Computed values

Experiment gives SiC (R3m) a volume of 10.35 Å³/atom (diffraction). With AM05, we obtain for 4H-SiC a cell volume per atom of 10.4 Å³/atom.

Calculations on HfSb2 (P4/nmm) (applied [110]–[001] shear of +6.75%) with DFT-PBEsol yield a lowest optical-branch frequency at the BZ center (negative for an imaginary mode) of 60.12 cm⁻¹.

Calculations on Ru2AgGa4 (I4/mmm) with AM05 yield a cell volume per atom of 15.4 Å³/atom.

With PET-MAD-S 1.6 (machine-learned potential), we obtain for Pb2Sn2HgS5 (Cm) a lowest optical-branch frequency at the BZ center (negative for an imaginary mode) of 27.04 cm⁻¹.